We ran DFT-PBEsol on CsCoCl3 (space group P63/mmc) and found that its net spin moment is 0.60 Bohr magnetons per atom. When L10 FeNi (space group P4/mmm) (+1% biaxial strain in the (001) plane, other dimensions held) is calculated with DFT-r2SCAN, the net spin moment is 1.77 Bohr magnetons per atom. Experimentally, unstrained Fe0.5Ni0.5 (alloy, Fm-3m) has a saturation moment per atom of 1.65 μB (magnetisation).